First-principles data

crystal  symmetry  case  lab value  functional  remark  result
CaMnO3  Pnma  (100) surface, slab thickness = 5.4 Å  -  PBE  not the ground state  magnetization M 0.6 Bohr magnetons per atom
BaGa4Se7  Pc  Sb substituting for Se (site 7 of 7), 1 in 14  -  PBEsol  -  a-axis lattice constant 7.722 angstrom; b-axis lattice constant 6.406 angstrom; unit-cell edge length c 15.05 angstrom; average distance from the impurity site to the 3 nearest atoms 2.615 angstrom; volume change per atom 1.755 %
ordered Hf0.5Ti0.5Se2  P-3m1  neutral native Hf interstitial, 24-atom supercell, referenced to the pure elements  -  PBE+D3(BJ)  -  ΔE_f -1.8 eV
HfZrC2  R-3m  B substituting for C, 1 in 14  -  PBE  -  DOS near E_F (about ±0.4 eV) 0.176 states/eV per atom
GeSi3  R3m  neutral F interstitial, 28-atom cell  -  PBEsol  -  maximum change in position of a host atom 0.606 angstrom
YTiO3  R3c  -  YTiO3 (Pnma): band gap 1.0 eV (Mott gap, approximate)  PBEsol  -  theoretical band-gap energy 0.0 eV
chalcopyrite AgGaSe2  -  -  volume 24.42 Å³/atom (diffraction)  LDA  -  volume per atom 24 Å³/atom
FeNi2  P2/m  (001) surface, 18.1 Å film  -  PBEsol  -  average nearest-neighbour interatomic distance 2.440 angstrom; film thickness (nucleus to nucleus) 16.15 angstrom; shortest interatomic distance d_min 2.412 angstrom
ordered InP0.25As0.75  Amm2  -  -  SevenNet-l3i5 (machine-learned potential)  -  Debye temperature from elastic constants 232.9 K
V2N3  P-3m1  Ni atom occupying a vanadium lattice site, sublattice concentration 1/14  -  r2SCAN  -  DOS near E_F (about ±0.4 eV) 0.435 states/eV per atom
InGa5As6  Cm  (010) surface, slab thickness = 12.4 Å  -  PBE  -  surface formation energy 0.5 J m⁻²
α-La2S3  -  (010) surface, slab thickness = 8.2 Å  -  MACE-MPA-0 (machine-learned potential)  -  surface formation energy 0.8 J m⁻²